Task: estimate the r2SCAN+rVV10 result for Be1 Li1 N1 (#187).
Answer: mean atomic volume 11.4 Å3/atom
In experiments on Be1 Li1 N1 (P21/c), the volume is 8.58 Å³/atom (diffraction).